Formula  Space group  Case  Method  Remark  Result  lab value
yttrium niobate (YNbO4)  F-43m  -  r²SCAN+D3(BJ)-ATM  -  theoretical lowest direct bandgap 5.342 eV  YNbO4 (monoclinic fergusonite, C2/c): band gap 4.55 eV (powder, UV-vis diffuse reflectance)
La2Ga2O2Se3S  Pmc21  -  DFT-PBEsol  doubtful  harmonic mean of the directional hole effective masses 0.468 m0  -
Ca3Zn  Pm-3m  -  r²SCAN-L  doubtful  mean magnitude of the group velocity on the Fermi surface 2.864 10⁵ m/s  -
Ge4SSe2Te  Cmmm  -  HISS  -  theoretical lowest direct bandgap 0.247 eV  -
CaMg2Pd2  I4/mmm  -  DFT-HSE06  -  electronic DOS in a window of about ±0.4 eV centered on the Fermi energy 0.312 states/eV per atom  -
Ta2MnVPt4  Cmmm  -  DFT-HSE06  -  energy relative to the composition-weighted average of TaMnPt2 and TaVPt2 in their I4/mmm forms -0.503 meV/atom; Hill-averaged Poisson ratio 0.299; vL (polycrystal) 4.652 km/s; polycrystalline transverse sound velocity 2.493 km/s; θD from the mean sound velocity 333.6 K  -
CuSc3P2Te2  P-4m2  -  DFT-r2SCAN  without LO-TO splitting  highest phonon wavenumber at q = 0 (without LO–TO splitting) 377 cm^-1  -
MgMn4Se2Te3  I-4m2  -  SevenNet-0 (machine-learned potential)  -  formation enthalpy -0.39 eV per atom  -
Ni5Au  P4/mmm  -  DFT-PBEsol  -  lowest optical-branch frequency at the BZ center (negative for an imaginary mode) 78.46 cm^-1  -
ScY2AlO6  C2/m  -  DFT-HSE06  -  CBM effective mass 0.86 m0  -
FeNbF6  Fm-3m  +0.5% equibiaxial strain in (001)  DFT-PBEsol  -  cell volume per atom 16.1 Å³ per atom  unstrained FeNbF6 (R-3): volume 14.92 Å³/atom (diffraction)
ordered AlSeBr0.25Cl0.25I0.5  P1  in the Al4Te4BrClI2 lattice  SG4  -  theoretical lowest direct bandgap 1.788 eV  -
ordered TiPdGe0.5Si0.5  R3m  +2.4% biaxial strain in (0001), no Poisson relaxation  DFT-PBEsol  -  theoretical VBM–CBM gap 0.59 eV  -
Ti2MoSi6  C222  in the W2MoSi6 lattice  DFT-r2SCAN  -  electronic DOS in a window of about ±0.2 eV centered on the Fermi energy 0.285 states/eV per atom  -
La2NiGe3  Pmm2  -  DFT-r2SCAN  -  cell volume per atom 22.3 Å³ per atom  -
Bi2Se2Te  I4/mmm  -  SG4  -  cell volume per atom 29.0 Å³ per atom  Bi2Se2Te (R-3m): volume 29.43 Å³/atom (diffraction)
LaSO3Cl  P2_1/m  -  DFT-PBEsol  -  εs 9.2  -
ordered RbZnAs0.5Sb0.5  P-6m2  -  DFT-HSE06  -  formation enthalpy -0.47 eV per atom  -
ordered BeCdSe0.5Te1.5  Fmm2  -  DFT-r2SCAN  -  cell volume per atom 26.9 Å³ per atom  -
ordered Ta3Mo0.5W1.5  Amm2  -  optB88-vdW  doubtful: it includes the strain energy of another functional's geometry  formation enthalpy -0.11 eV per atom  -
Zn3Se2Te  Imm2  -  Stillinger-Weber (force field)  without LO-TO splitting  highest phonon wavenumber at q = 0 (without LO–TO splitting) 324 cm^-1  -
Y2Au2Te  P-6m2  -  DFT-PBEsol  -  elastic modulus C33 88.33 GPa; elastic modulus C44 8.91 GPa; Hill-averaged Poisson ratio 0.420; vL (polycrystal) 3.215 km/s; polycrystalline transverse sound velocity 1.196 km/s; θD from the mean sound velocity 136.9 K  -
CuSi2P3  Imm2  -2% equibiaxial strain in (100)  DFT-r2SCAN  -  longest Cu bond length in the first coordination shell 2.236 angstrom; lattice strain perpendicular to the (100) planes 1.377 %  -
double perovskite MgLa2GeO6  -  -  DFT-r2SCAN  -  lowest optical-branch frequency at the BZ center (negative for an imaginary mode) 42.47 cm^-1; ⟨ε∞⟩ 4.383; orientationally averaged refractive index in the long-wavelength limit 2.094  -
Ga7P5As2  R3m  -  r²SCAN+SOC  doubtful: it includes the strain energy of another functional's geometry  formation enthalpy -0.50 eV per atom  -
Cs3SO4F  P-43m  -  SevenNet-l3i5 (machine-learned potential)  -  cell volume per atom 24.2 Å³ per atom  -
TaNbMo3  I4mm  -  MS1  -  electronic DOS in a window of about ±0.2 eV centered on the Fermi energy 0.522 states/eV per atom  -
TaMoRu3Ag3  P-6m2  in the TaMoRu3Pt3 lattice  BLYP  -  electronic DOS in a window of about ±0.2 eV centered on the Fermi energy 0.809 states/eV per atom  -
CsRbLiRhBr6  P3m1  -1.5% equibiaxial strain in (11-20)  DFT-PBEsol  -  theoretical lowest direct bandgap 1.402 eV  -
ordered Ga0.2Al0.8As  I-4m2  -  DFT-PBEsol  -  orientationally averaged refractive index in the long-wavelength limit 3.216  -
Mg6InSn  P-6m2  -  MACE-MPA-0 (machine-learned potential)  -  compression modulus 40 GPa  -
Ba2ZnWO6  I4/mmm  on the lattice of Sr2ZnWO6  DFT (LDA)  -  theoretical lowest direct bandgap 3.153 eV  -